First-principles data

Crystal  Symmetry  Case  Method  Result  observed
Zn3Ta2O8  C2/c  -  DSH  theoretical maximum gap around the Fermi energy 6.667 eV; theoretical energy separation between the highest filled and lowest empty states 6.667 eV  band gap = 4.5 eV (powder, UV-Vis diffuse reflectance)
MgVRu2  P4/mmm  neutral V vacancy, 32-atom cell, from the pure elements  r2SCAN+rVV10  ΔEf 4.65 eV  -
BiSbSe3  Pmn21  sheet, 3 layers  DFT (LDA)  cleavage energy 0.38 J/m^2  -
Ir8Rh  I4/mmm  -  DFT-PBEsol  cell volume per atom 14.0 Å³ per atom  -